Calculated properties

crystal; symmetry; case; method; remark; result; measured
MoCl3; Pm-3m; at 0.5 GPa; PET-OMAD-S (machine-learned potential); -; V/N 26.1 Å3/atom; MoCl3 (C2/c) at ambient pressure: volume 22.32 Å³/atom (diffraction)
ordered Ba₀.₅Sr₀.₅O₂; C2/m, no. 12; pressurized to 12 GPa; r2SCAN meta-GGA; -; V/N 13.8 Å3/atom; -
Ga1 In1 N1 Sb1; P3m1, no. 156; pressurized to 6 GPa; r2SCAN meta-GGA; -; "lattice parameter a 3.275 Å; unit-cell parameter c 16.16 Å; theoretical density 7.091 g/cm³; average nearest-neighbor distance 2.302 Å; d_min(Ga–first shell) 1.892 Å; longest Ga–neighbour distance in the first coordination sphere 1.994 Å"; -
Cu3 Ta1; Pmmn, no. 59; -; MACE-MPA-0 (machine-learned potential); -; bulk modulus B 182 GPa; -
Bi3 Ge1 O7; C222₁, no. 20; -; MACE-MPA-0 (machine-learned potential); -; V/N 14.3 Å3/atom; -
Fe3 Ni4 Pt1; C2/m, no. 12; -; GGA-PBEsol; -; "density of states within about 0.2 eV of the Fermi energy 0.745 states/eV per atom; spin polarization around the Fermi energy -49.54 %; GH 97.33 GPa; Young's modulus (Voigt–Reuss–Hill average) 254.5 GPa; largest single-site spin moment (m_max) 2.788 μ_B; Poisson's ratio from the Hill-averaged bulk and shear moduli 0.307"; -
Sc5SnS4; I4/m; -; OFR2; -; calculated electronic band gap 0.00 eV; -
Cu2 S5 Sc2; P4₂/m, no. 84; -; PET-OMat-S (machine-learned potential); without LO-TO splitting; maximum zone-center phonon frequency (no LO-TO splitting) 339 1/cm; -
Fe2 Ni3 Pd3; Pm, no. 6; -0.75% (001) biaxial strain; PET-OMat-S (machine-learned potential); -; "strain energy Es 1.436 meV/atom; mean biaxial stress (tension positive) -2.420 GPa"; -
Cu1 Hg2 In1 S4; Pmn2₁, no. 31; -; GGA-PBEsol; -; E_form -0.36 eV atom⁻¹; -
L21 NbNi₂Sn; -; -; r2SCAN meta-GGA; -; "stiffness matrix element C44 83.26 GPa; Poisson's ratio from the Hill-averaged bulk and shear moduli 0.380; polycrystalline longitudinal sound velocity 5.199 km/s; transverse acoustic velocity vT in polycrystalline form 2.289 km/s; Debye characteristic temperature from elastic data 315.3 K"; Debye temperature 206 K (calorimetric, low-temperature specific heat)
Sc2ZrCo3; P4/mmm; -; MACE-MPA-0 (machine-learned potential); -; bulk modulus B 120 GPa; -
Mn6 N1 O1; R3̄, no. 148; -; r2SCAN meta-GGA; "not the ground state; doubtful"; E_form 0.13 eV atom⁻¹; -
Be1 Cd6 S3 Te4; R3m, no. 160; -; r2SCAN meta-GGA; -; harmonic mean of the directional hole effective masses 0.300 m₀; -
FePt4Zn; P4/mmm; -; DFT-LDA; doubtful: it includes the strain energy of another functional's geometry; E_form -0.29 eV atom⁻¹; -
Cs2 Ge1 I4; I4/mmm, no. 139; -; GGA-PBEsol; -; softest optical mode frequency at q = 0 (negative if unstable) 30.53 1/cm; -
YSc4N5; R-3m; +2% uniaxial strain along [1-100], other dimensions held; MACE-MPA-0 (machine-learned potential); -; "strain energy Es 5.681 meV/atom; uniaxial normal stress (compression negative) 7.431 GPa"; -
Sb1 Se3 Sm4; I4/mmm, no. 139; -; HISS; doubtful: the cells may be in different spin or electronic states, so their differences needn't come from the stated change; magnetic moment per atom 2.88 μB/atom; -
Ba1 Hf1 N2; P4/nmm, no. 129; -; r2SCAN meta-GGA; doubtful; electron effective mass m* 0.32 m₀; -
high-temperature BaSiO₃; -; pressurized to 1.5 GPa; GGA-PBEsol; -; calculated minimum direct energy gap 4.986 eV; -
Pt1 Re3 S4 Te4; R3m, no. 160; -; MACE-MPA-0 (machine-learned potential); -; V/N 23.2 Å3/atom; -
Cu1 Ge1 La1; P6̄m2, no. 187; +1.5% (0001) biaxial strain, out-of-plane dimension fixed; HSE06 hybrid DFT; -; "density of states within about 0.2 eV of the Fermi energy 0.411 states/eV per atom; Fermi-surface average of vF 2.766 10⁵ m/s; strain energy Es 6.361 meV/atom; mean biaxial stress (tension positive) 3.005 GPa"; -
Pt3 Ta2; Immm, no. 71; -; SCAN+rVV10; doubtful: it includes the strain energy of another functional's geometry; E_form -0.85 eV atom⁻¹; -
Se6 Te1 Zn7; R3m, no. 160; -; SCAN+rVV10; doubtful: it includes the strain energy of another functional's geometry; E_form -0.70 eV atom⁻¹; -